We ran PET-OMAD-S (machine-learned potential) on Ti2MoWCN (Pmm2) (2 + 2 superlattice) and found that its isotropic shear modulus μ (Hill approximation) is 90.17 GPa, its Young's modulus (Voigt–Reuss–Hill average) is 236.5 GPa, its polycrystalline Poisson's ratio ν (Hill average) is 0.311, its polycrystalline longitudinal elastic wave velocity vl is 6.011 km s⁻¹, its isotropic aggregate VS is 3.145 km s⁻¹ and its elastic Debye temperature θD is 455.1 K. We ran PET-OMat-S (machine-learned potential) on Sn2Pb2S2SeTe (Pm) (4 + 4 superlattice) and found that its mean atomic volume is 30.2 A^3/atom. We ran DFT (r2SCAN) on YScAlInN4 (Pm) (2 + 2 superlattice) and found that its formation energy is -1.26 eV atom⁻¹. We ran PET-OMat-S (machine-learned potential) on CoNi2Cu (P3m1) and found that its isotropic shear modulus μ (Hill approximation) is 75.47 GPa, its Young's modulus (Voigt–Reuss–Hill average) is 199.6 GPa, its elastic stiffness c11 is 309.7 GPa, its elastic stiffness c12 is 149.4 GPa, its elastic stiffness c13 is 108.8 GPa and its elastic stiffness c33 is 332.3 GPa. When Cs2LiBi (Cmcm) is calculated with PBE+D3 (remark: doubtful: it includes the strain energy of another functional's geometry), the formation energy is -0.44 eV atom⁻¹. We ran DFT (PBE) on ScNbSi2 (Pmn21) and found that its formation energy is -0.74 eV atom⁻¹. When a nanosheet of tungsten disulphide (two layers, turned 180°, S over W) is calculated with PBE+D3(BJ), the IP is 5.25 eV. We ran DFT (r2SCAN) on Cd2TeSe (P4/mmm) (1 + 1 superlattice) and found that its mean atomic volume is 25.5 A^3/atom. When a sheet of CoBr2 (two layers, parallel, Br over Co) is calculated with vdW-DF2, the IP is 6.37 eV. When Fe2Co2PdPtNi2 (R3m) (1 + 1 superlattice) is calculated with EAM (force field), the mean atomic volume is 12.1 A^3/atom. We ran DFT (r2SCAN) on FeCoNi (I4mm) (remark: doubtful: it includes the strain energy of another functional's geometry) and found that its formation energy is -0.03 eV atom⁻¹. We ran SevenNet-0 (machine-learned potential) on Be2Fe2CoNiSi2 (P-4m2) (2 + 2 superlattice) and found that its formation energy is -0.50 eV atom⁻¹. When CeHfO4 (P4/nmm) (2 + 2 superlattice) is calculated with MACE-MPA-0+D3(BJ) (machine-learned potential), the formation energy is -3.66 eV atom⁻¹. We ran DFT (r2SCAN) on Mg2ZnCuO4 (P-6m2) (1 + 1 superlattice) and found that its computed band gap is 0.00 eV. When TiSnSe4 (P2221) (2 + 2 superlattice) is calculated with DFT (PBEsol), the formation energy is -0.53 eV atom⁻¹. When KLaSn2O6 (P4/mmm) is calculated with DFT (PBEsol), the a-axis length is 4.048 Å, the cell length c is 8.176 Å, the ρ_calc is 6.340 g/cm3, the mean nearest-neighbour (NN) spacing is 2.185 Å and the average distance from Sn to its 6 nearest neighbors is 2.046 Å. We ran DFT (r2SCAN) on strontium selenite (P21/m) and found that its mean atomic volume is 15.3 A^3/atom. As measured, it has a volume of 15.29 Å³/atom (295 K, diffraction). We ran SevenNet-0 (machine-learned potential) on AlInB4P4As2 (P-4m2) (1 + 1 superlattice) and found that its mean atomic volume is 15.6 A^3/atom. When CoNi3Si8 (C2/m) is calculated with DFT (r2SCAN) (remark: doubtful: it includes the strain energy of another functional's geometry), the formation energy is -0.40 eV atom⁻¹. We ran PBE+D3(BJ) on a sheet of BiSbSe3 (two layers, parallel, Se over Se) and found that its a-axis length is 4.060 Å, its mean nearest-neighbour (NN) spacing is 2.859 Å, its thickness excluding van der Waals radii is 17.43 Å and its interlayer separation d (center to center) is 10.46 Å. We ran MACE-MPA-0 (machine-learned potential) on Cr4CN3 (Cmmm) (remark: not the ground state) and found that its formation energy is -0.30 eV atom⁻¹. When Ga2AlInN2As2 (P3m1) (2 + 2 superlattice) is calculated with DFT (PBEsol), the ρ_calc is 5.419 g/cm3, the mean nearest-neighbour (NN) spacing is 2.149 Å, the a-axis length is 3.596 Å, the cell length c is 25.12 Å, the average distance between each Al atom and its closest neighbour is 1.887 Å and the average distance between each In atom and its closest neighbour is 2.157 Å. We ran revTPSS on a nanosheet of carbon (two layers, parallel, C over a hollow) (remark: doubtful: it includes the strain energy of another functional's geometry) and found that its bilayer E_bind per unit area is -0.051 J/m². We ran PET-OMAD-S (machine-learned potential) on CuAu-ordered Ga2SbAs (P-4m2) (1 + 1 superlattice) and found that its isotropic shear modulus μ (Hill approximation) is 32.72 GPa, its Young's modulus (Voigt–Reuss–Hill average) is 81.60 GPa, its polycrystalline Poisson's ratio ν (Hill average) is 0.247, its empirically predicted hardness HV is 4.941 GPa, its polycrystalline longitudinal elastic wave velocity vl is 4.221 km s⁻¹ and its isotropic aggregate VS is 2.447 km s⁻¹.